We ran r2SCAN+rVV10 on SnBr2F2 [I4/mmm] and found that its ρ_calc is 4.09 g/cc, its formation energy ΔE_cp relative to the most competing phases is -12 meV per atom and its cohesive energy (E_coh) is 3.36 eV atom⁻¹.

When TaSnMg3N5 [C2/m] is calculated with r2SCAN meta-GGA, the formation energy is -0.9 eV atom⁻¹.

When BeCuTl2Cl6 [P21/m] is calculated with r2SCAN+rVV10, the largest atom-resolved magnetic moment is 0.57 Bohr magnetons, the magnetisation μ_0M is 0.00 T and the energy by which FM order is favored over the best competing order is -10 meV per magnetic atom.

We ran r2SCAN meta-GGA on GaBiO3 [R3c] and found that its G is 39 GPa and its elastic modulus is 105 GPa.

When Cu3Au-type InLa3 (ISPIN = 1) is calculated with r2SCAN meta-GGA, the calculated E_g is 0.0 eV. In experiments on InLa3 (Pm-3m), the band gap is 0 eV (a metal, no gap).

When Ru2TiSb [I4/mmm] is calculated with r2SCAN meta-GGA, the bulk modulus B_0 is 225 GPa.

We ran r2SCAN meta-GGA on Fe5Sb4 [P63/mmc] and found that its volume is 18 Å³/atom.

We ran r2SCAN meta-GGA on Hf(AsO4)Cl [C2/c] and found that its ρ_calc is 4.88 g/cc, its formation energy ΔE_cp relative to the most competing phases is 28 meV per atom and its cohesive energy (E_coh) is 5.37 eV atom⁻¹.

We ran DFT (PBE) on GaAuSr2Si2 [Imm2] and found that its net magnetic moment μ is 0.0 μB per atom.

We ran DFT (PBE) on α-NaFeO2-type HfSrN2 [R-3m] (compare: structure) and found that its volume per atom (PBE) is 14.46 Å³/atom and its formation energy ΔE_f at the Perdew–Burke–Ernzerhof level is -1.336 eV atom⁻¹.

We ran r2SCAN meta-GGA on Pd2ZrIn [Fm-3m] and found that its ρ_calc is 9.76 g/cc, its formation energy ΔE_cp relative to the most competing phases is -28 meV per atom, its cohesive energy (E_coh) is 4.82 eV atom⁻¹ and its Fermi-level density of states is 0.65 per eV per atom.

When CsInCl3 [Fm-3m] (start: r²SCAN) is calculated with G0W0 from r2SCAN, the minimum direct gap from r²SCAN-based G₀W₀ is 3.75 eV and the E_g,dir − E_g (G0W0 on r2SCAN) is 0.68 eV. Experiment gives CsInCl3 (charge-ordered distorted double perovskite, I4/m) an optical gap of 3.0 eV (300 K, optical absorbance).

When HgRbF4 [I41/amd] is calculated with r2SCAN meta-GGA, the formation energy is -1.9 eV atom⁻¹.

When AgCaLiC4 [Cm] is calculated with HSE06 hybrid DFT, the calculated E_g is 3.0 eV.

We ran r2SCAN meta-GGA on Au2Na3O4F [C2/m] and found that its ε_∞ (r2SCAN) is 3.89.

We ran r2SCAN meta-GGA on CrZrSi [Pnma] and found that its bulk modulus B_0 is 126 GPa.

When AlInO3 [Pnma] is calculated with DFT (PBE), the volume is 10 Å³/atom.

When PtMg [P213] is calculated with HSE06 hybrid DFT, the calculated E_g is 0.0 eV.

We ran r2SCAN+rVV10 on ScCsI3 [P63/mmc] and found that its largest atom-resolved magnetic moment is 0.43 Bohr magnetons, its magnetisation μ_0M is 0.00 T and its energy by which FM order is favored over the best competing order is -19 meV per magnetic atom.

We ran HSE06 hybrid DFT on Al2CuLiSe4 [I-4] and found that its calculated smallest valence-to-conduction band separation at the same k-point is 2.99 eV.

We ran HSEsol on Ag4RbBr5 [F-43m] and found that its volume is 33 Å³/atom.

We ran evGW0 from r2SCAN on Nb3Ba2RbO10 [P4/mmm] and found that its E_g^dir (evGW₀) is 3.79 eV.

We ran r2SCAN meta-GGA on EuNi2Ge2 [I4/mmm] and found that its volume is 17 Å³/atom.

When InMnAg2 [Fm-3m] is calculated with r2SCAN meta-GGA, the formation energy is 0.0 eV atom⁻¹.

When PbIr4LaB4 [F222] is calculated with r2SCAN meta-GGA, the ρ_calc is 12.62 g/cc, the formation energy ΔE_cp relative to the most competing phases is 54 meV per atom, the cohesive energy (E_coh) is 6.52 eV atom⁻¹ and the Fermi-level density of states is 0.30 per eV per atom.

When MgLa3C [Pm-3m] is calculated with r2SCAN+rVV10, the net magnetic moment μ is 0.0 μB per atom.

When bismuth antimonide [R3m] is calculated with HSE06 hybrid DFT, the calculated smallest valence-to-conduction band separation at the same k-point is 0.46 eV.

We ran HSE06 hybrid DFT on potassium pentafluoroaluminate [P4/mmm] and found that its calculated E_g is 8.5 eV.

When CrBa2F6 [I4/mmm] is calculated with r2SCAN+U, the formation energy is -3.7 eV atom⁻¹.

We ran r2SCANh on Zn2MgN2 [P-3m1] and found that its volume is 11 Å³/atom.

We ran r2SCAN meta-GGA on La2BaCl8 [C2/m] and found that its ρ_calc is 3.87 g/cc, its formation energy ΔE_cp relative to the most competing phases is 32 meV per atom and its cohesive energy (E_coh) is 4.65 eV atom⁻¹.

We ran DFT (PBE) on inverse spinel nickel indium sulfide [Imma] and found that its net magnetic moment μ is 0.0 μB per atom.